crystal; space group; case; measured; theory; volume [Å3/atom]
cubic sodium hexafluoroantimonate; Fm-3m; pressure: 3 GPa; NaSbF6 (Fm-3m) at ambient pressure: volume 17.13 Å³/atom (diffraction); DFT (PBEsol); 17.0
rhombohedral sodium azide; R-3m; R3m starting geometry; -; vdW-DF-C09; 14.3